HSE run on D022 VAl3, -1.6% uniaxial strain along [100] finished: E(ε) − E(0) = 2.347 meV per atom, uniaxial stress σ (positive in tension) = -3.244 GPa
r²SCAN+rVV10 run on In4GeS3 [I4/mmm, tetragonal], +2% uniaxial strain along [100], other dimensions held finished: density of states N(E) averaged over approximately E_F ± 0.2 eV = 0.249 states/eV per atom
r²SCAN run on LaAg2Si2 [I4/mmm, tetragonal] finished: formation energy = -0.5 eV per atom
HSE03 run on CrB3 [R-3m], on the lattice of WB3 (remark: doubtful: the average over energy may be far from the value at the Fermi level itself, and can even change the other way) finished: density of states N(E) averaged over approximately E_F ± 0.2 eV = 0.211 states/eV per atom
PET-MAD-S 1.6 (machine-learned potential) run on BiAlF6 [R-3, rhombohedral] (remark: doubtful: it relaxed to a cell whose proportions differ from the given one's by over 8%) finished: formation energy = -3.2 eV per atom
r²SCAN run on HfTiZnIn [P4mm, tetragonal], +2.4% biaxial strain in the (001) plane finished: lowest optical-branch frequency at the BZ center (negative for an imaginary mode) = 99.30 cm^-1
PET-OMAD-S (machine-learned potential) run on Hf2NbCN2 [I4/mmm, tetragonal] finished: average volume per atom = 11 Å3/atom
MACE-MPA-0 (machine-learned potential) run on Co2NiSn4 [R-3m, rhombohedral] (remark: without LO-TO splitting) finished: highest Γ-point phonon frequency = 205 cm^-1
HSE run on Ti2CoAl3 [R-3m, rhombohedral] finished: calculated E_g = 0.0 eV
r²SCAN+SOC run on ordered Ga2Se0.5Te2.5 [R-3m, rhombohedral] finished: density of states N(E) averaged over approximately E_F ± 0.2 eV = 0.374 states/eV per atom
OFR2 run on Mg5ZnO6 [R32, rhombohedral] finished: calculated minimum direct band gap = 2.868 eV
MACE-MPA-0 (machine-learned potential) run on Mg2InPN4 [Pmn21] (remark: without LO-TO splitting) finished: highest Γ-point phonon frequency = 828 cm^-1
GGA-PBEsol run on InAlGa2As4 [Cm, monoclinic] finished: alloy formation enthalpy from the Cm parent compounds InAl3As4 and InGa3As4 = 1.697 meV per atom
GGA-PBEsol run on NaYO2 [P6_3/mmc, hexagonal], +2% uniaxial strain along [11-20], other dimensions held finished: lowest optical-branch frequency at the BZ center (negative for an imaginary mode) = 30.26 cm^-1, direction-averaged optical dielectric constant = 3.630, orientationally averaged refractive index in the long-wavelength limit = 1.905
r²SCAN run on InSbF6 [C2/m, monoclinic], +2.25% shear strain between [100] and [010] finished: lowest optical-branch frequency at the BZ center (negative for an imaginary mode) = 49.16 cm^-1, direction-averaged optical dielectric constant = 2.594, orientationally averaged refractive index in the long-wavelength limit = 1.611
GGA-PBEsol run on α-Ti [P6_3/mmc, hexagonal], +3% shear strain between [11-20] and [1-100] finished: density of states N(E) averaged over approximately E_F ± 0.2 eV = 1.157 states/eV per atom, mean Fermi velocity ⟨v_F⟩ = 2.667 10⁵ m/s, E(ε) − E(0) = 2.833 meV per atom, σ_shear = 1.456 GPa
MACE-MPA-0+D3(BJ) (machine-learned potential) run on ZnSiO3 [Amm2, orthorhombic] (remark: without LO-TO splitting) finished: highest Γ-point phonon frequency = 960 cm^-1
GGA-PBEsol run on MgF2 [Fd-3m, cubic] (remark: without LO-TO splitting) finished: highest Γ-point phonon frequency = 625 cm^-1; vs lab value: MgF2 (rutile, P42/mnm): highest zone-centre phonon 511.2 cm⁻¹ (single crystal, 300 K, Raman spectroscopy)
GGA-PBEsol run on HfNb2Ni6Ga3 [Immm, orthorhombic] finished: average volume per atom = 13 Å3/atom
GGA-PBEsol run on K2CaIBr3 [Cm, monoclinic] (remark: doubtful) finished: hole eff. mass (directional harmonic avg.) = 1.258 mₑ
r²SCAN run on WTi3Si3Ge [Pm, monoclinic] finished: formation energy = -0.3 eV per atom
Stillinger-Weber (force field) run on Hg4SSeTe2 [I-42m, tetragonal], -1.2% uniaxial strain along [110] finished: average volume per atom = 30 Å3/atom
PET-OMat-S+D3(BJ) (machine-learned potential) run on SiSSe [C2/m] finished: lowest optical-branch frequency at the BZ center (negative for an imaginary mode) = 77.80 cm^-1
r²SCAN run on TaMoGa [I4mm] finished: basal-plane resistivity due to electron-phonon scattering at 300 K = 53.02 μΩ·cm, e-ph resistivity at 300 K (I ∥ c) = 35.89 μΩ·cm, λ = 0.289, electron MFP at 300 K = 6.122 nm
GGA-PBEsol run on Ti3TaNb2Mo3Al3 [Cmm2, orthorhombic] finished: K_0 = 166 GPa
r²SCAN+SOC run on La2Ge2Te [R-3m, rhombohedral] finished: formation energy = -1.2 eV per atom
HSE run on Zr2RuSi2 [Immm, orthorhombic], -0.5% uniaxial strain along [001] (remark: without LO-TO splitting) finished: highest Γ-point phonon frequency = 439 cm^-1
PET-OMat-S (machine-learned potential) run on HfAu4 [I4/m, tetragonal], +1% uniaxial strain along [001], other dimensions held (remark: without LO-TO splitting) finished: highest Γ-point phonon frequency = 127 cm^-1
mBEEF run on LaAgSi [I4_1md, tetragonal] finished: average volume per atom = 24 Å3/atom
GGA-PBEsol run on Mg3Zn4S7 [R3m, rhombohedral] finished: static ε_r = 8
r²SCAN run on Mg2TiGa [P4/mmm, tetragonal] finished: basal-plane ρλ = 15.43 10⁻¹⁶ Ω m², bulk resistivity × MFP, c direction = 18.06 10⁻¹⁶ Ω m²
HSE run on LiCu2SbS4 [I-42m], on the lattice of LiCu2BiS4 finished: lowest optical-branch frequency at the BZ center (negative for an imaginary mode) = 73.92 cm^-1